Computed values

1. wurtzite CdSe [P63mc], -1% uniaxial strain along [1-100]: DFT-r2SCAN volume 28.9 Å³ per atom [experimental value: unstrained CdSe (P63mc): volume = 28.05 Å³/atom (diffraction)]
2. Sn2HfSiO8 [Imm2, No. 44]: DFT-PBEsol harmonic average of the effective mass of holes over crystal directions 1.531 m0, Hill shear modulus 95.66 GPa, Young's modulus (Voigt–Reuss–Hill average) 249.7 GPa, Poisson's ratio (Voigt–Reuss–Hill average) 0.305, longitudinal sound velocity v_l (polycrystalline) 6.926 km/s
3. RbCuO2 [Cmcm, No. 63]: DFT-HSE06 volume 19.7 Å³ per atom [experimental value: volume = 19.50 Å³/atom (diffraction)]
4. TiAs2O6F2 [P-3, No. 147]: HISS theoretical electronic band gap 5.96 eV
5. Ir2SeSF2 [Pm]: HSE06+D3 crystallographic density D_x 8.822 g/cm^3, average distance from each atom to its closest neighbor 2.268 angstrom, average distance from S to its 3 nearest neighbors 2.242 angstrom, average distance from Se to its 3 nearest neighbors 2.357 angstrom
6. ZnGeSb [P-3m1]: PET-OMAD-S (machine-learned potential) (remark: without LO-TO splitting) highest-frequency Γ mode without LO–TO splitting 234 1/cm
7. Au2SnSTe2 [P3m1, No. 156], on the lattice of In2SnSTe2: SG4 (remark: doubtful: a control may not isolate what it is meant to, or may not be quite as described) near-Fermi-level density of states (DOS, window half-width ≈ 0.2 eV) 0.556 states/eV per atom
8. La2Co4Sb3As [Amm2]: DFT (LDA) magnetic moment per atom 0.31 μB/atom
9. V3PdN [Pm-3m, No. 221]: PET-MAD-S 1.6 (machine-learned potential) volume 12.1 Å³ per atom
10. AuPd3 [Pmm2, No. 25]: DFT (LDA) volume 14.8 Å³ per atom
11. Zn2In [Cmcm, No. 63]: DFT-HSE06 lowest ω_opt(Γ) (< 0 if imaginary) 28.73 1/cm
12. Cu2CdSiS2Te2 [C2, No. 5]: r2SCAN+D3(BJ)-ATM (remark: without LO-TO splitting) highest-frequency Γ mode without LO–TO splitting 472 1/cm
13. 1T-HfSe2 [P-3m1, No. 164]: PET-OMat-S+D3(BJ) (machine-learned potential) (remark: without LO-TO splitting) highest-frequency Γ mode without LO–TO splitting 221 1/cm
14. In2Ga4AlP7 [Imm2, No. 44], +2% uniaxial strain along [100], other dimensions held: DFT-r2SCAN average distance from each atom to its closest neighbor 2.419 angstrom, minimum first-shell distance around Ga 2.388 angstrom, maximum first-shell bond length around gallium 2.408 angstrom
15. Sc2HfN3 [P-3m1, No. 164]: PET-OMat-S (machine-learned potential) heat of formation -1.98 eV/atom
16. Li2GeSSe2 [Cmc21, No. 36]: optB88-vdW theoretical lowest direct band-gap energy E_dir 1.695 eV